DFT results

DFT (LDA) predicts that Fe4CoNi15 [P4/mmm, tetragonal] has a DOS within ~0.4 eV of EF of 1.122 states/eV per atom, a spin polarization P close to the Fermi level of -60.73 % and a largest local magnetic moment (spin contribution) of 2.759 μ_B. DFT-r2SCAN gives Zr3V2Ge3 [P6_3/mcm, hexagonal] a DOS within ~0.4 eV of EF of 0.591 states/eV per atom. DFT (LDA) predicts that La6InSn2 [P-62m, hexagonal] has a theoretical bandgap of 0.00 eV. DFT (LDA) gives a (10-10) slab of Sc3NiGa3Ge2 [P-62m, hexagonal] (22.9 Å thick film) a work function φ of 3.66 eV. MACE-MPA-0 (machine-learned potential) predicts that YbH2O2Cl [P21/m] has a volume of 12.9 Å3/atom. In the lab, YbH2O2Cl (P21/m) shows a volume of 11.44 Å³/atom (141 K, diffraction). PET-OMat-S (machine-learned potential) predicts that Rh5PtNi2 [Cm, monoclinic] has a heat of formation of 0.02 eV/atom. rVV10 predicts that Mo2S2SeTe [Pm] has a volume of 21.3 Å3/atom. rMS-RPBEl predicts that a V_Sc× center in ScPd5In2 [I4/mmm, tetragonal] (simulation box of 32 atoms) has a DOS within ~0.4 eV of EF of 0.419 states/eV per atom. r2SCAN+SOC predicts that PtPd2Au [C2/m] has a DOS within ~0.4 eV of EF of 1.149 states/eV per atom. BEEF-vdW gives Pt3S2Se2Te2 [C2/m] (remark: doubtful: it includes the strain energy of another functional's geometry) a heat of formation of -0.29 eV/atom. DFT-r2SCAN predicts that Fe substituting for Mn in NaMnO4 [P21/c] (1 in 4) has a ΔE_sub of 2.94 eV. DFT (LDA) gives a Pb_Pd center in palladium diselenide [Pa-3, cubic] (6.25% Pb substitution) a theoretical HOMO-LUMO energy gap ΔEHL of 0.000 eV. PET-OMAD-S (machine-learned potential) gives BaSiSe3 [C2/m, monoclinic] a volume of 27.9 Å3/atom. DFT-r2SCAN predicts that the (10-10) surface of CoMoP2 [P63/mmc] (14.2 Å film) has a nearest-neighbor distance averaged over all atoms of 2.272 Å, a separation of the film's two opposite outermost atomic planes of 13.28 Å and a closest atom–atom distance of 2.149 Å. DFT-r2SCAN predicts that a (0001) slab of MgMn2F6 [R-3, rhombohedral] (20.3 Å thick film) has a net spin moment of 1.11 Bohr magnetons per atom. DFT-r2SCAN gives Y4SiPTe2 [P2/m, monoclinic] an average bond length from Te to its 6 closest atoms of 3.141 Å.